First-principles data

Formula & Symmetry & Case & measured & Theory & Remark & Result \\
\hline
fluorite F2Mg & - & - & - & PET-MAD-S 1.6+D3(BJ) (machine-learned potential) & - & relative energy E_rel (reference: Pa-3 structure) 103.5 meV atom⁻¹ \\
hexagonal Ga2Mn2O7Zn2 & P6_3/mmc & - & - & PBE+U & - & computed lowest unoccupied minus highest occupied band energy on the Brillouin-zone sampling grid (can exceed the band gap, 0 if smaller than 0.1 eV) 0.00 eV \\
trigonal Ba2O9SrTi3 & P3m1 & -1.5% biaxial strain in the (001) plane & - & PBE & doubtful: the cells may differ in a second way, such as a distortion that only some of them made, so their differences needn't come from the stated change & energy difference ΔE with respect to the unstrained lattice 5.099 meV atom⁻¹; average in-plane normal stress (+ tensile, − compressive) -4.245 GPa \\
Hf2Ti2MoN5 & I4mm & - & - & PET-OMat-S (machine-learned potential) & without LO-TO splitting & highest optical phonon frequency at Γ 612 cm^-1 \\
S3Se3Ti2 & - & nanosheet, on the lattice of Hf2Se3S3 & - & PBE & - & avg. NN distance rNN 2.383 Å; thickness between the outermost atoms 5.776 Å; average Ti-site bond length (8 nearest neighbors) 2.654 Å \\
monoclinic As2ClCo2P & P2_1 & +3.6% shear strain between [001] and [010] & - & SevenNet-0 (machine-learned potential) & - & energy difference ΔE with respect to the unstrained lattice 2.878 meV atom⁻¹; shear stress 1.689 GPa \\
Cu2ZnSnO4 & P4mm & at 6 GPa & - & LDA & - & computed band-gap energy 0.00 eV \\
hexagonal NZr & P6_3/mmc & +1% uniaxial strain along [0001] & unstrained NZr (Fm-3m): volume = 11.99 Å³/atom (diffraction) & PET-OMat-S (machine-learned potential) & - & V/N 12.2 Å³ per atom \\
SnGeS4 & - & sheet & - & PBE & - & CBM depth below vacuum 5.58 eV \\
tiemannite (HgSe) & - & - & bulk modulus = 51.6 GPa (zinc blende, high-pressure elastic constant measurement) & PBEsol & - & K0 51 GPa \\
cubic BaO3Ti & Pm-3m & - & BaO3Ti (P4mm): highest zone-centre phonon = 515 cm⁻¹ (single crystal, Raman) & LDA & without LO-TO splitting & highest optical phonon frequency at Γ 481 cm^-1 \\
rhombohedral Mn6O8Zr & R-3m & - & - & PBE+U & - & unit cell dimension a 6.413 Å; lattice constant c 15.55 Å \\
rhombohedral GeMg2O6Ti & R3 & +0.8% uniaxial strain along [0001] & - & PBEsol & - & unit cell dimension a 5.009 Å; lattice constant c 13.88 Å; crystal density 4.381 g/cm3; avg. NN distance rNN 1.904 Å; minimum distance from Ge to its nearest neighbors 1.854 Å; longest Ge bond length in the first coordination shell 1.995 Å \\
Ba3SnO4 & - & sheet, -1% uniaxial strain along a shortest lattice vector & - & HSE06@PBE & doubtful & CBM depth below vacuum 3.03 eV \\
InAl3O6 & R3 & on the lattice of GaAl3O6 & - & GW (G₀W₀@PBE) & - & computed min. direct gap 6.499 eV \\
rhombohedral AsBPTl & R3m & - & - & PBE & - & DOS(EF) 0.148 states/eV per atom \\
WS2 & Pnma & - & - & r²SCAN & doubtful: it includes the strain energy of another functional's geometry & relative energy E_rel (reference: P42/mnm structure) 143.1 meV atom⁻¹ \\
monoclinic F6MnOSr2 & Cc & - & - & r²SCAN & - & maximum local spin moment 2.800 μ_B \\
trigonal Ga2Se3TeTl2 & P3m1 & - & - & r2SCAN+D3(BJ) & - & average DOS within approximately ±0.4 eV of the Fermi level 0.088 states/eV per atom \\
hexagonal Mo3ReS6Se2 & P-6m2 & - & - & PBE+D3(BJ) & - & magnetic moment per atom 0.04 μ_B/atom \\
orthorhombic Co2InNi & Cmmm & on the lattice of Co2PdNi & - & PBE & - & magnetic moment per atom 0.70 μ_B/atom \\
orthorhombic NbW3 & Cmmm & +3% biaxial strain in the (001) plane, other dimensions held & - & PW91 & - & average DOS within approximately ±0.2 eV of the Fermi level 0.436 states/eV per atom; energy difference ΔE with respect to the unstrained lattice 54.16 meV atom⁻¹; average in-plane normal stress (+ tensile, − compressive) 16.05 GPa \\
monoclinic Bi4SSeTe4 & C2/m & at 6 GPa & - & PBE+D3(BJ) & - & unit cell dimension a 19.02 Å; unit cell dimension b 4.139 Å; lattice constant c 7.165 Å; crystal density 8.652 g/cm3; avg. NN distance rNN 2.955 Å; minimum distance from S to its nearest neighbors 2.924 Å \\
ErTiCo11 & Imm2 & - & - & PBE & - & V/N 12.4 Å³ per atom \\